Crystal  Symmetry  System  measured  Method  Remark  Result
Ga4ScAlN6  Cm  -  -  DFT (PBE)  -  mean electronic dielectric constant ε∞ 5.942; direction-averaged n(0) 2.438
β-gallium(III) oxide(100) slab  -  d_slab = 11.9 Å  bulk Ga2O3 (β, C2/m): optical gap 4.7 eV (single crystal, (100) face, UV transmission)  PBEsol+D3  -  calculated band gap Eg 2.21 eV
cesium dichloroiodide(10-10) slab  R-3m  d_slab = 7.2 Å  -  DFT (r2SCAN)  -  calculated minimum direct energy gap 2.530 eV
SrCaTi2O6  Cmcm  iron at the titanium position, x_Fe = 25%  -  PBE+U  -  net magnetic moment of the simulation cell (spin only) 4 μB; largest local magnetic moment (spin contribution) 3.590 μB
Nb4CN2  I-4m2  neutral niobium vacancy (5-fold site), periodic cell with 35 atoms  -  DFT (PBEsol)  -  average outward displacement of the defect's nearest neighbors 0.013 angstrom; max. displacement of host atoms 0.066 angstrom
HfNbSnS6  P3m1  chlorine at the sulfur position (site 5 of 6), 1 of 24 replaced  -  PET-OMat-S (machine-learned potential)  doubtful: it includes the strain energy of another functional's geometry  substitution energy E_sub -1.33 eV
Ge4TeSe3  -  2D slab  -  PET-MAD-S 1.6 (machine-learned potential)  doubtful: it relaxed to a cell whose proportions differ from the given one's by over 8%  formation energy from the elements -0.08 eV per atom
WMoTe4  Pmma  2D slab, 3L  -  HSE06@PBE  -  calculated minimum direct energy gap 1.405 eV
Bi3SbS2Te2Se2  Cm  -  -  rev-vdW-DF2  -  energy of mixing ΔE_mix (reference states: Bi3SbS2Te4 and Bi3SbS2Se4, both in space group Cm) -10.94 meV/atom
Mo2S3Te  P3m1  neutral Cu interstitial, 24-atom cell  -  vdW-DF  doubtful  net magnetic moment of the simulation cell (spin only) 0.006 μB; largest local magnetic moment (spin contribution) 0.002 μB
Ti2Zn5Rh  I4/mmm  -  -  DFT (PBE)  doubtful: it includes the strain energy of another functional's geometry  energy of mixing ΔE_mix (reference states: TiRh3 and TiZn3, both in space group Pm-3m) 13.45 meV/atom
Mo2SSe3  P2/m  2D slab, 2L  -  PET-OMat-S+D3(BJ) (machine-learned potential)  -  energy of cleavage 0.56 J/m^2
SrCaAu4O8  I-4  -  -  DFT (PBEsol)  -  calculated maximum gap around the Fermi energy 1.666 eV; calculated HOMO-LUMO gap 1.666 eV
Mn3Sn(0001) slab  P63/mmc  d_slab = 6.4 Å  -  DFT (PBE)  -  average DOS within approximately ±0.2 eV of the Fermi level 1.113 states/eV per atom; DOS spin polarization near EF -8.89 %; largest local magnetic moment (spin contribution) 2.882 μB
Ga4Te2SeS  P3m1  Si substituting for Ga (site 1 of 4), 1 in 16  -  PBE+D3(BJ)  doubtful  substitution energy E_sub 1.23 eV
cubic barium stannate  Pm-3m  -  bulk modulus 176 GPa (cubic perovskite, powder, 300 K, high-pressure synchrotron x-ray diffraction)  optB88-vdW  doubtful  B0 144 GPa